In the lab, ZrSiO4 (I41/amd) shows a C44 of 113.5 GPa (zircon, 293 K, resonant ultrasound spectroscopy), a Poisson's ratio of 0.25 (zircon, 298 K), a longitudinal speed of sound of 8.935 km/s (zircon, single crystal, 298 K, Hill average from single-crystal elastic constants, ultrasonic pulse), a transverse speed of sound of 4.828 km/s (zircon, single crystal, 298 K, Hill average from single-crystal elastic constants, ultrasonic pulse) and a Debye temperature of 725 K (zircon, derived from elastic constants). PET-OMAD-S (machine-learned potential) gives zircon (ZrSiO<sub>4</sub>) a single-crystal elastic constant C44 of 101.4 GPa, a highest Γ-point phonon frequency of the simulation cell of 985.5 cm-1, a Poisson's ratio from the Hill-averaged bulk and shear moduli of 0.297, a longitudinal wave velocity of the polycrystalline aggregate of 8.603 km/s, a transverse wave speed c<sub>T</sub> in a polycrystalline solid of 4.622 km/s and an elastic Debye temperature θ<sub>D</sub> of 692.9 K.